Computed values

fcc ScH₂ by r2SCAN → volume 9.0 Å3/atom [expt.: volume 9.12 Å³/atom (diffraction)]
L12 La3In (space group Pm-3m) by r²SCAN+rVV10 → ρ_calc 6.90 g/cm3, ΔE vs. competing phases 5 meV/atom, cohesive energy per atom 4.23 eV/atom, density of states at the Fermi level 1.31 per eV per atom
Pb₃Ti₂O₇ (space group Cmc2₁) by r²SCAN+rVV10 → net magnetic moment μ 0.00 μB/atom
MgO (space group Fm3̄m) by an optimally tuned hybrid (PBE-based) → calculated smallest vertical gap minus fundamental gap at the optimally tuned hybrid level 0.00 eV, optimally tuned αSR 34.4 %, spread of the WF selected for tuning 0.88 Å²
LiOsAs (space group P4/nmm) by r2SCAN → net magnetic moment μ 0.00 μB/atom
InTiO₃ (space group P3̄1m) by derived from G0W0 from r²SCAN → calculated Eg (G0W0) 3.71 eV
HBO2 (space group C2) by r2SCAN → ρ_calc 2.53 g/cm3, cohesive energy per atom 5.50 eV/atom [expt.: HBO2 (I, cubic, P-43n): density 2.486 g/cm³]
Cs₂BeTiO₄ (space group Imm2) by r2SCAN → net magnetic moment μ 0.00 μB/atom